First-principles data

SevenNet-l3i5 (machine-learned potential) predicts that Nb4Ga2BC [P-31m] has a volume of 15.1 Å³ per atom.
r²SCAN gives In3Ga3N3PAs2 [P1, No. 1] a volume of 18.6 Å³ per atom.
PBEsol gives RuCo6 intermetallic [R-3, No. 148] a volume of 10.8 Å³ per atom.
PBEsol gives manganese iron fluoride (MnFe2F8) [I-42m, No. 121] (remark: not the ground state) a volume of 11.1 Å³ per atom.
r²SCAN gives lutetium copper silicide (LuCu2Si2) [I4/mmm, No. 139] a volume of 15.0 Å³ per atom.
MACE-MPA-0 (machine-learned potential) predicts that Ag3AsO4 [R3c, No. 161] has a volume of 15.5 Å³ per atom. When Ag3AsO4 (P-43n) is measured, the volume is 14.31 Å³/atom (diffraction).
r²SCAN predicts that Nb2WCu2Al4 [Cm] has a volume of 15.0 Å³ per atom.
LDA gives antiferroelectric KCN a volume of 20.1 Å³ per atom.